Calculated properties

In the lab, unstrained SnO2 (rutile, P42/mnm) shows a highest zone-centre phonon of 776 cm⁻¹ (single crystal, B2g, Raman).
Q: What does HSE06 hybrid DFT give for rutile tin dioxide (+3% biaxial strain parallel to (100)) (remark: without LO-TO splitting)?
A: The maximum zone-center phonon frequency (no LO-TO splitting) is 750 cm^-1.

Task: estimate the DFT-LDA result for cubic PbFeMn2 in F-43m (remark: not the ground state).
Answer: calculated energy gap 0.0 eV

Q: What does GGA-PBEsol give for cubic SnCuAuMg in F-43m?
A: The min. optical phonon freq. at Γ (imag. as negative) is 68.34 cm^-1.

Experimentally, unstrained Rb2SnCl6 (Fm-3m) has an optical gap of 4.42 eV (powder, diffuse reflectance).
Task: estimate the r2SCAN meta-GGA result for vacancy-ordered double perovskite Rb2SnCl6 in Fm-3m (-2% uniaxial strain along [001]).
Answer: calculated energy gap 3.0 eV

Q: What does DFT-LDA give for orthorhombic AuTa in Pmmn?
A: The min. optical phonon freq. at Γ (imag. as negative) is 105.0 cm^-1.

Task: estimate the PET-OMat-S (machine-learned potential) result for rhombohedral NiCoGe2Si2 in R-3m.
Answer: G_Hill 39.92 GPa, E_VRH 109.4 GPa, single-crystal elastic constant C11 194.7 GPa, single-crystal elastic constant C12 109.8 GPa, single-crystal elastic constant C13 116.1 GPa and single-crystal elastic constant C33 187.0 GPa

Task: estimate the PBEsol+SOC result for rhombohedral Gd6TeO12 in R-3.
Answer: largest on-site spin moment 6.733 μB and maximum absolute local orbital moment 0.016 μB

Task: estimate the GGA-PBEsol result for BaCuSn2Ge in I4mm.
Answer: compression modulus 61 GPa

Q: What does GGA-PBEsol give for rhombohedral In2ZnSiO6 in R-3?
A: The compression modulus is 163 GPa.

Task: estimate the GGA-PBEsol result for tetragonal In4PAs2Sb in P-4m2.
Answer: compression modulus 54 GPa

Task: estimate the mBEEF result for CoNi5 in P4/mmm (+1.6% uniaxial strain along [110], other dimensions held).
Answer: magnetization M 0.9 μ_B/atom

Q: What does vdW-DF3-opt1 give for Ag2CdPbS2Se2 in Fmm2?
A: The DOS within ~0.2 eV of E_F is 0.182 states/eV per atom.

Q: What does PET-OMat-S (machine-learned potential) give for ScLaInSn in F-43m?
A: The average volume per atom is 27 Å³ per atom.

Q: What does GGA-PBEsol give for orthorhombic Sr4SSe3 in Cmmm?
A: The E_f is -2.1 eV/atom.

Q: What does mBEEF give for orthorhombic CaBa3SbTe2Cl in Immm?
A: The CBM effective mass is 0.44 m_0.

Task: estimate the r2SCAN meta-GGA result for cubic NbScMg2O6 in Fm-3m.
Answer: CBM effective mass 0.32 m_0

Task: estimate the optPBE-vdW result for tetragonal Fe2MoSi in I4/mmm.
Answer: DOS within ~0.4 eV of E_F 0.845 states/eV per atom, electron spin polarization in an energy window around E_F 68.85 % and largest on-site spin moment 0.907 μB

Q: What does HSE06 hybrid DFT give for trigonal HgMgS2 in P3m1 (+1.5% axial strain in the [1-100] direction) (remark: without LO-TO splitting)?
A: The maximum zone-center phonon frequency (no LO-TO splitting) is 358 cm^-1.

Task: estimate the r2SCAN+D3(BJ)-ATM result for CuHg2AlS4 in I-4.
Answer: CBM effective mass 0.11 m_0

Experiment gives unstrained TaSe2 (P63/mmc) a volume of 21.58 Å³/atom (diffraction).
Task: estimate the r2SCAN+D3(BJ) result for 1T-TaSe2 in P-3m1 (-2% uniaxial strain along [1-100]).
Answer: average volume per atom 22 Å³ per atom

Task: estimate the optB86b-vdW result for orthorhombic TiHf4Sc in Amm2 ((100) plane strained biaxially by +2.4%, remaining dimensions unchanged).
Answer: DOS within ~0.2 eV of E_F 0.810 states/eV per atom

Task: estimate the r2SCAN meta-GGA result for rhombohedral ScBiSbInO6 in R3 (at p = 4 GPa).
Answer: average volume per atom 14 Å³ per atom

Q: What does r2SCAN meta-GGA give for tetragonal AgPt4 in I4/m?
A: The E_f is 0.0 eV/atom.

Task: estimate the GGA-PBEsol result for InSbTeO6 in P312.
Answer: CBM effective mass 0.21 m_0

Q: What does r2SCAN meta-GGA give for trigonal Zn3BeSe3Te in P3m1 (remark: doubtful)?
A: The κ_L,c(300 K) is 7.419 W/(m·K).

Task: estimate the MACE-MPA-0 (machine-learned potential) result for ScZrLiZn in P4mm (remark: doubtful: it relaxed to a cell whose proportions differ from the given one's by over 8%).
Answer: compression modulus 58 GPa

In experiments on unstrained MgSiO3 (R-3), the highest zone-centre phonon is 802 cm⁻¹ (powder, 293 K, Raman spectroscopy).
Task: estimate the MACE-MPA-0 (machine-learned potential) result for akimotoite (magnesium metasilicate) in R-3 (strained +2.25% in shear between [11-20] and [0001]) (remark: without LO-TO splitting).
Answer: maximum zone-center phonon frequency (no LO-TO splitting) 761 cm^-1

Task: estimate the r2SCAN+SOC result for monoclinic Ir6TiHfSc4 in C2/m (-0.5% biaxial strain parallel to (100)).
Answer: DOS within ~0.4 eV of E_F 0.457 states/eV per atom

Task: estimate the r2SCAN meta-GGA result for tetragonal Cu2HfSi2 in I4/mmm.
Answer: ρ × λ parallel to the c axis 35.42 10⁻¹⁶ Ω m²

Task: estimate the r2SCAN+rVV10 result for trigonal CrSeTe in P3m1.
Answer: min. optical phonon freq. at Γ (imag. as negative) 112.7 cm^-1

Q: What does GGA-PBEsol give for tetragonal SnHg2SiAs4 in I-4?
A: The compression modulus is 60 GPa.

Q: What does MACE-MPA-0 (machine-learned potential) give for cubic Zr3ScN in Pm-3m?
A: The E_f is -0.7 eV/atom.